At the HSEsol level, O₂Pb [I4₁/amd, no. 141] shows a cell volume per atom of 15.3 Å³ per atom. In experiments on O2Pb (P42/mnm), the volume is 13.88 Å³/atom (diffraction).
At the WC level, GaAl2Sb3 [P3m1] shows a cell volume per atom of 29.5 Å³ per atom.
According to MACE-MPA-0 (machine-learned potential), Co₄Ge₂Si₂Ta₃ [Immm, no. 71] has a cell volume per atom of 13.4 Å³ per atom.
At the PBEsol level, Al₃N₇Y₄ [R3m, no. 160] shows a cell volume per atom of 11.7 Å³ per atom.
According to HSE06, Li₁₀P₂S₁₂Si [P4₂mc, no. 105] has a cell volume per atom of 19.2 Å³ per atom.
At the PET-OMAD-S (machine-learned potential) level, Al₂InN₂P [P3m1, no. 156] shows a cell volume per atom of 15.2 Å³ per atom.
According to r2SCAN+rVV10, BrCN [P4/nmm, no. 129] has a cell volume per atom of 22.0 Å³ per atom.
According to r²SCAN, Nb4O5 [P42/nmc] (-2.4% biaxial strain in the (110) plane) has a cell volume per atom of 11.5 Å³ per atom. When unstrained Nb4O5 (P42/nmc) is measured, the volume is 11.83 Å³/atom (diffraction).
According to PBEsol, CNNb₂ [P3̄m1, no. 164] (-0.75% biaxial strain in the (10-10) plane) has a cell volume per atom of 10.6 Å³ per atom.
At the MACE-MPA-0 (machine-learned potential) level, CoRh₂Ru₂ [R3m, no. 160] shows a cell volume per atom of 13.6 Å³ per atom.
At the PBEsol level, BaNiO₃ [P6₃mc, no. 186] (+2.25% biaxial strain in the (0001) plane) shows a cell volume per atom of 13.6 Å³ per atom. In the lab, unstrained BaNiO3 (P63mc) shows a volume of 13.20 Å³/atom (diffraction).
At the MACE-MPA-0 (machine-learned potential) level, Cr7Ga3 [C2/m] shows a cell volume per atom of 13.0 Å³ per atom.
According to PBEsol, TaNbCr2Mo2 [Imm2] has a cell volume per atom of 15.1 Å³ per atom.
At the r²SCAN level, CuPt₂Si [Fmmm, no. 69] shows a cell volume per atom of 13.7 Å³ per atom.
At the SevenNet-0 (machine-learned potential) level, BaSe₄SrTi [P2₁/m, no. 11] shows a cell volume per atom of 31.0 Å³ per atom.
At the PBEsol level, Br₃Pt [P321, no. 150] shows a cell volume per atom of 26.4 Å³ per atom. When Br3Pt (R-3) is measured, the volume is 27.06 Å³/atom (diffraction).
At the GAM level, CoPdPtY₄ [P2/m, no. 10] shows a cell volume per atom of 23.7 Å³ per atom.
At the r²SCAN level, AuPbY [P6₃/mmc, no. 194] shows a cell volume per atom of 24.7 Å³ per atom. Experimentally, AuPbY (F-43m) has a volume of 25.39 Å³/atom (diffraction).
At the r²SCAN level, Cu₃Se₂Te₂V [I4̄m2, no. 119] shows a cell volume per atom of 23.7 Å³ per atom.
According to PBEsol, FeSn₈ [P6̄2m, no. 189] has a cell volume per atom of 24.3 Å³ per atom.
At the TM level, GaUZn [P6₃/mmc, no. 194] shows a cell volume per atom of 17.7 Å³ per atom.
According to PET-OMat-S (machine-learned potential), PtTi₃ [Cmcm, no. 63] has a cell volume per atom of 17.0 Å³ per atom. Experimentally, PtTi3 (Pm-3n) has a volume of 15.91 Å³/atom (diffraction).
According to PBEsol, Sn2BO3Br [P321] has a cell volume per atom of 18.9 Å³ per atom.
At the MACE-MPA-0+D3(BJ) (machine-learned potential) level, O₄Pb₃ [Pbam, no. 55] (+1% biaxial strain in the (001) plane) shows a cell volume per atom of 17.4 Å³ per atom. As measured, unstrained O4Pb3 (P42/mbc) has a volume of 18.20 Å³/atom (293 K, diffraction).